Simulation summary

Ba$_{2}$NiGe (space group No. 160) was studied in WC (remark: doubtful: it includes the strain energy of another functional's geometry), where its formation enthalpy equals -0.37 eV/atom.

A neutral Ag-on-Co antisite (next to 5 Ag, 2 Co and 5 Cu) in Co2Ag3Cu2 (space group Cm) (35-atom cell, from the pure elements) was studied in r2SCAN meta-GGA (remark: doubtful: it includes the strain energy of another functional's geometry), where its formation energy equals -0.08 eV.

A neutral Cu antisite on the Ga site in Sc$_{4}$Pd$_{2}$CuGa (space group No. 166) (supercell size: 32 atoms) was studied in DFT (PBEsol), where its electronic density of states near the Fermi level (within about 0.4 eV) equals 0.716 states/eV per atom.

Within DFT (PBEsol), TiRh$_{3}$Au$_{5}$ (space group No. 44) is found to have a mean atomic volume of 15.5 A^3/atom.

Within BEEF-vdW, the MgNi$_{2}$Cu$_{3}$(0001) surface (space group No. 166) (film 6.3 angstroms in thickness) (remark: doubtful: it includes the strain energy of another functional's geometry) is found to have a surface energy σ of 1.09 J m⁻².

In the lab, bulk RuAl2 (Fddd) shows a band gap of 0.3 eV (polycrystal, 95% dense, Arrhenius fit of resistivity above 500 K). the TiSi2-type RuAl$_{2}$(001) surface (film 8.8 angstroms in thickness) was studied in HSE12s, where its calculated energy band gap equals 0.00 eV.

A neutral Pd antisite on the Ni site (site 2 of 2) in PdNi$_{3}$B$_{2}$ (space group No. 42) (supercell size: 36 atoms) was studied in r2SCAN meta-GGA, where its average displacement of first-nearest-neighbor atoms away from the defect site equals 0.109 Å and its largest host-atom relaxation distance equals 0.131 Å.

the Pb$_{4}$S$_{3}$Se(010) surface (space group No. 11) (film 8.4 angstroms in thickness) was studied in HSE06 hybrid DFT, where its calculated minimum direct band gap equals 1.987 eV.